Simulation summary

Calculations on Pd12WMg3 in P4/mmm, tetragonal with r2SCAN yield a volume per atom of 15 A^3/atom.
With Stillinger-Weber (force field), we obtain for Hg6ZnCd5Se4Te8 in Fmm2 a volume per atom of 31 A^3/atom.
With PBEsol, we obtain for Pb2S3 in P21/c, monoclinic a volume per atom of 25 A^3/atom.
Calculations on RhSc2Mg in P4/mmm, tetragonal with mBEEF yield a volume per atom of 20 A^3/atom.
Calculations on AuSb3O6 in P2/m, monoclinic with PBEsol yield a volume per atom of 15 A^3/atom.
Calculations on TaNb6 in I4/mmm with r2SCAN yield a volume per atom of 18 A^3/atom.
Calculations on HP1-SiS2 with rev-vdW-DF2 yield a volume per atom of 23 A^3/atom. In experiments on SiS2 (I-42d), the volume is 21.34 Å³/atom (diffraction).
With r2SCAN+rVV10, we obtain for C2H7N3S2 in P-1, triclinic (at 3 GPa) a volume per atom of 9 A^3/atom.